Calculated properties

| Crystal | Symmetry | System | expt. | Theory | Remark | Result |
|---|---|---|---|---|---|---|
| Cu4 Ga1 In3 O8 | P2/m | +1% uniaxial strain along [100] | - | PBEsol | - | maximum distance from Ga to its first-shell neighbors 2.066 Å; mean ε_trans -0.259 % |
| S2 Se2 Sn1 V1 | P3m1 | +1.5% biaxial strain in the (0001) plane | - | PBE+D3(BJ) | - | cell volume per atom 21.6 Å3/atom |
| Co1 Mg1 O2 | R-3m | - | - | SevenNet-l3i5 (machine-learned potential) | - | cell volume per atom 9.7 Å3/atom |
| CoTi | Pm-3m | - | - | optB86b-vdW | - | density of states within about 0.2 eV of the Fermi energy 1.095 states/eV per atom; mean magnitude of the group velocity on the Fermi surface 3.180 10⁵ m/s; DOS spin polarization near EF 16.16 %; maximum site-projected spin moment 0.755 Bohr magnetons |
| Ni2 Pr3 Si7 | Amm2 | - | - | PBE | - | cell length a 4.179 Å; cell parameter along the b axis 4.082 Å; lattice parameter c 25.86 Å |
| Ga1 In2 N6 Sc3 | Cm | - | - | PET-MAD-S 1.6 (machine-learned potential) | without LO-TO splitting | highest phonon wavenumber at q = 0 (without LO–TO splitting) 670 cm-1 |
| fluorite-type platinum dialuminide | Fm-3m | +1% biaxial strain in the (001) plane | unstrained PtAl2 (Fm-3m): volume 17.20 Å³/atom (diffraction) | PBEsol | - | cell volume per atom 17.4 Å3/atom |
| Cs2 N2 Se1 Zn3 | P6/mmm | - | - | PBE | - | cell length a 6.325 Å; lattice parameter c 7.128 Å; density 3.826 g/cm3; average nearest-neighbor distance ⟨dNN⟩ 2.489 Å; shortest N–neighbor distance in the first coordination shell 1.826 Å; maximum distance from N to its first-shell neighbors 1.826 Å |
| Al1 Ga3 In4 N7 P1 | Pm | - | - | PET-MAD-S 1.6 (machine-learned potential) | - | ΔEf -0.42 eV/atom |
| Cd1 Hg1 S1 Te1 | P2 | - | - | PBE | - | cell volume per atom 28.3 Å3/atom |
| Pb1 S2 Zn1 | R-3m | at 6 GPa | - | PBE | - | ΔV/V0 -7.315 % |
| CrN | I4/mmm | - | CrN (NaCl type): ordered moment 2.4 μB (for Cr, low temperature, neutron diffraction) | r2SCAN | - | density of states within about 0.4 eV of the Fermi energy 0.180 states/eV per atom; maximum site-projected spin moment 2.572 Bohr magnetons |
| Ge1 Pd3 Pt3 Si2 | P-6 | on the lattice of Pd3Ni3GeSi2 | - | WC | - | density of states within about 0.2 eV of the Fermi energy 0.160 states/eV per atom |
| Cd1 Hg1 S4 Zn2 | P3m1 | +2.4% biaxial strain in the (0001) plane, other dimensions held | - | PBEsol0 | - | calculated Eg (direct) 2.091 eV |
| Hf1 N2 V1 | P4/mmm | - | - | PET-OMat-S (machine-learned potential) | not the ground state | cell volume per atom 10.5 Å3/atom |
| Al2 O6 Sc1 Y1 | Imm2 | - | - | r2SCAN | without LO-TO splitting | highest phonon wavenumber at q = 0 (without LO–TO splitting) 777 cm-1 |
| Sr2BiNbO6 | Pmm2 | - | - | PBEsol | doubtful | orientationally averaged effective hole mass (harmonic average) 1.148 m_e |
| Mo1 Se12 W3 | P4/mmm | - | - | LAK | doubtful | density of states within about 0.4 eV of the Fermi energy 0.638 states/eV per atom |
| Te3 V2 | R-3 | +2% biaxial strain in the (0001) plane, other dimensions held | - | PBE | - | density of states within about 0.2 eV of the Fermi energy 1.016 states/eV per atom; DOS spin polarization near EF 94.76 %; maximum site-projected spin moment 2.083 Bohr magnetons; strain energy 6.765 meV atom⁻¹; average in-plane normal stress (+ tensile, − compressive) 2.072 GPa |
| Au2 Ge2 Se5 | P-3m1 | - | - | r2SCAN | - | calculated E_gap 0.00 eV |
| Ge2 S1 Se1 | - | 2D sheet, +1.2% biaxial strain in its plane | - | HSE06@PBE | - | valence band maximum below the vacuum level 5.06 eV |
| ZrMoN2 | P-6m2 | - | - | PBE | - | density of states within about 0.2 eV of the Fermi energy 0.255 states/eV per atom; mean magnitude of the group velocity on the Fermi surface 2.215 10⁵ m/s |
| Ag1 Li1 Nb2 O6 | R3 | - | - | MACE-MPA-0 (machine-learned potential) | - | ΔEf -2.27 eV/atom |
| Mn1 Rb1 Te2 | I-4m2 | +1.5% biaxial strain in the (001) plane | - | PBEsol | - | lattice strain perpendicular to the (001) planes -2.769 % |